Simulation summary

In experiments on BAs (F-43m), the highest zone-centre phonon is 697.7 cm⁻¹ (zinc blende, single crystal, Raman spectroscopy).
Task: estimate the AM05 result for cubic BAs (remark: without LO-TO splitting).
Answer: highest zone-center phonon frequency 694 cm-1

In experiments on unstrained SiO2 (P42/mnm), the optical gap is 8.75 eV (single crystal, 290 K, optical absorption threshold).
Q: What does WC give for alpha-quartz SiO2 (+1% biaxial strain parallel to (0001))?
A: The calculated smallest direct gap is 6.164 eV.

Task: estimate the GW (G₀W₀@PBE) result for CuAu-ordered Ga0.5Al0.5N.
Answer: calculated band gap 4.32 eV

In experiments on Nb (Im-3m) at ambient pressure, the volume is 17.98 Å³/atom (diffraction).
Q: What does GFN1-xTB (tight binding) give for body-centered cubic Nb (at 12 GPa)?
A: The volume is 17.5 Å³/atom.

Q: What does PET-OMAD-S (machine-learned potential) give for intermetallic TaWMo2 in Fm-3m?
A: The bulk modulus is 253 GPa.

Experimentally, unstrained Sn (Fd-3m) has a volume of 34.19 Å³/atom (diffraction).
Task: estimate the GFN1-xTB (tight binding) result for gray tin (Sn) (uniaxial strain ε = -2% along [111]).
Answer: volume 34.2 Å³/atom

Measurements on AuGa2 (Fm-3m) at ambient pressure find a volume of 18.57 Å³/atom (diffraction).
Task: estimate the PBEsol result for fluorite-type AuGa2 (at 10 GPa).
Answer: volume 17.2 Å³/atom

Measurements on InI (Cmcm) find a formation enthalpy of -116.4 kJ/mol (298 K).
Task: estimate the PBE result for the indium iodide InI in P6_3/mmc.
Answer: formation energy -0.77 eV/atom

Q: What does PBEsol give for the rubidium indium selenide RbInSe2 in R-3m?
A: The hole mass (harmonic mean over directions) is 0.527 m_e, the shear modulus (Hill average) is 19.19 GPa, the Young's modulus (Hill average) is 49.47 GPa, the elastic constant C11 is 64.97 GPa and the elastic constant C12 is 29.90 GPa.

Q: What does PBEsol give for the indium gallium aluminum phosphide InGaAlP3 in P3m1 (uniaxial strain ε = +1.6% along [0001])?
A: The lowest optical phonon at the zone centre (negative if imaginary) is 59.14 cm⁻¹, the mean lattice thermal conductivity at 300 K is 31.99 W/(m K), the lattice thermal conductivity across the c axis at 300 K is 36.55 W/(m K), the lattice thermal conductivity along the c axis at 300 K is 22.87 W/(m K) and the mean lattice thermal conductivity at 300 K with a single isotope of each element is 32.54 W/(m K).

In the lab, KMgF3 (Pm-3m) shows a thermal conductivity of 10 W/(m K) (295 K).
Q: What does PET-MAD-S 1.6+D3(BJ) (machine-learned potential) give for perovskite KMgF3 in Pm-3m?
A: The mean lattice thermal conductivity at 300 K is 8.329 W/(m K) and the mean lattice thermal conductivity at 300 K with a single isotope of each element is 8.413 W/(m K).

Q: What does PBEsol give for ordered Ga0.25Al0.75As in P-43m (same cell size and shape as InAl3As4)?
A: The mean distance to the nearest neighbour is 2.501 Å and the mean distance from the Ga site to its 4 nearest neighbours is 2.504 Å.